According to HSE06, Al3 As2 N1 [Imm2] has a V/N of 18 Å³/atom.

At the PET-OMat-S+D3(BJ) (machine-learned potential) level, Cu2 Mn1 S2 Se2 Ti1 [Fmm2] (remark: not the ground state) shows a V/N of 20 Å³/atom.

According to PBEsol, H1 Lu1 Te1 [P-6m2] has a V/N of 18 Å³/atom.

At the r²SCAN level, monoclinic Cu2GeS3 [Cc] (+0.75% biaxial strain in the (001) plane) shows a V/N of 18 Å³/atom.

According to LAK, Ga2 Pt1 Ru1 [Fm-3m] has a V/N of 15 Å³/atom.

According to MACE-MPA-0 (machine-learned potential), CaMg3Ge8 [R-3m] has a V/N of 22 Å³/atom.

According to rVV10, S2 Se1 Te3 Zr3 [R3] has a V/N of 28 Å³/atom.

At the r²SCAN level, chalcopyrite ZnSiN2 ((110)-plane biaxial strain: -2%) shows a V/N of 10 Å³/atom.

According to LDA, Au1 Ta4 [I4/m] ((110)-plane biaxial strain: +2%) has a V/N of 18 Å³/atom.

According to rigid-ion Morse (force field), Al4 Ca1 O8 Sr1 [F-43m] has a V/N of 11 Å³/atom.

According to BEEF-vdW, Nb1 O1 [Pm-3m] (under 5 GPa) has a V/N of 12 Å³/atom. Measurements on Nb1 O1 (Pm-3m) at ambient pressure find a volume of 12.44 Å³/atom (diffraction).

According to r2SCAN-L, Mo1 N1 Ta1 [P4/nmm] has a V/N of 12 Å³/atom. Experiment gives it a volume of 12.34 Å³/atom (diffraction).

According to r²SCAN, Cu1 Na1 O4 Sc2 [R-3m] ((2,2) superlattice) has a V/N of 14 Å³/atom.

According to PET-OMat-S (machine-learned potential), Br5 Cl1 Cs2 V2 [Amm2] (remark: not the ground state) has a V/N of 34 Å³/atom.

According to r2SCAN+D3(BJ), P2 Si1 Sn1 [Cm] has a V/N of 23 Å³/atom.

According to LDA, Cr1 Ge1 N2 [P63/mmc] has a V/N of 10 Å³/atom.

According to rigid-ion Morse (force field), O8 Sr6 Zr1 [Fm-3m] (under 6 GPa) has a V/N of 17 Å³/atom.

According to B3LYP, Cd1 O4 Sc2 [P-42m] has a V/N of 17 Å³/atom.

At the r²SCAN level, Au1 I1 Rb2 [R3m] shows a V/N of 46 Å³/atom.

According to r2SCAN-L, rock-salt HgS [Fm-3m] has a V/N of 22 Å³/atom. When HgS (F-43m) is measured, the volume is 25.05 Å³/atom (diffraction).

According to r²SCAN, Al2 Ga1 In1 Sb4 [P-42m] has a V/N of 31 Å³/atom.

According to TPSSh, CuAu-ordered CuInS2 has a V/N of 22 Å³/atom. When CuInS2 (I-42d) is measured, the volume is 21.20 Å³/atom (diffraction).

According to MACE-MPA-0+D3(BJ) (machine-learned potential), Al1 Nb1 O4 [Cmmm] has a V/N of 11 Å³/atom.

According to WC, Rh1 Si6 Sr1 [P4/mmm] has a V/N of 17 Å³/atom.